Calculated properties

Calculations on KPtO6I [P312] (+1.5% biaxial strain in the (11-20) plane) with MACE-MPA-0+D3(BJ) (machine-learned potential) yield an atomic volume of 16.0 A^3/atom.
Calculations on Au₂B [P6₃/mmc] with HSE06 hybrid DFT yield an atomic volume of 14.3 A^3/atom.
With HISS, we obtain for Cu3AlGa2O6 [C2/m] an atomic volume of 10.5 A^3/atom.
Calculations on ZrSHCl [R3m] (-1.2% uniaxial strain along [1-100]) with PET-OMat-S+D3(BJ) (machine-learned potential) yield an atomic volume of 16.5 A^3/atom.
Calculations on Ti₃TeS₅ [Cm] with HSE06+D3(BJ) yield an atomic volume of 19.3 A^3/atom.
Calculations on TaZr₂MoP₄ [Pmm2] with HSE06 hybrid DFT yield an atomic volume of 16.6 A^3/atom.
With DFT (PBEsol), we obtain for SrZnAsH [P3m1] an atomic volume of 17.9 A^3/atom.
With DFT (PBEsol), we obtain for CaLaIr [P3m1] an atomic volume of 31.7 A^3/atom.
With r²SCAN+rVV10, we obtain for Ba₂NiPdO₆ [P3̄m1] an atomic volume of 13.8 A^3/atom.
With DFT (PBEsol), we obtain for Ga3AlP2As2 [Pmm2] an atomic volume of 21.4 A^3/atom.
Calculations on Ba₂P [Fm3̄m] with r2SCAN meta-GGA yield an atomic volume of 37.7 A^3/atom.
With MEAM (force field), we obtain for Pt2Mo-type VNi2 [Immm] (+1% uniaxial strain along [001]) (remark: doubtful: it relaxed to a cell whose proportions differ from the given one's by over 8%) an atomic volume of 12.2 A^3/atom. Experiment gives unstrained VNi2 (Immm) a volume of 11.57 Å³/atom (diffraction).